LaYPtRh in Amm2 | HSE06 | V/N: 22.9 Å^3/atom
hexagonal Zr₄GaN₂S in #187 | r2SCAN | V/N: 15.5 Å^3/atom
Ta2Nb2Co4Si3Ge in I-42m | r2SCAN | V/N: 14.7 Å^3/atom
orthorhombic ZnGaNO in #26 | PBEsol | V/N: 11.6 Å^3/atom
hcp Ag in P63/mmc | r2SCAN | V/N: 17.3 Å^3/atom; vs experimental value: volume = 17.81 Å³/atom (diffraction)
cubic Ca₂AgGa in #225 | HSE06 | V/N: 25.5 Å^3/atom
trigonal Mo₂CuAl₉ in #149 | AM05 | V/N: 14.8 Å^3/atom
tetragonal Hf₅Ru₃ in #123 | PBEsol | V/N: 17.6 Å^3/atom
orthorhombic MgPb₂S₃ in #71 | PET-OMat-S (machine-learned potential) | V/N: 24.1 Å^3/atom
orthorhombic cobalt phosphosulfide (CoPS) in #31 | MS-PBEl | V/N: 13.5 Å^3/atom
monoclinic LuFCl₂ in #15, external pressure of 16 GPa | PET-OMat-S (machine-learned potential) | V/N: 16.4 Å^3/atom
orthorhombic SrInAlTe₂Se₂ in #30 | r²SCAN+D3(BJ)-ATM | V/N: 31.7 Å^3/atom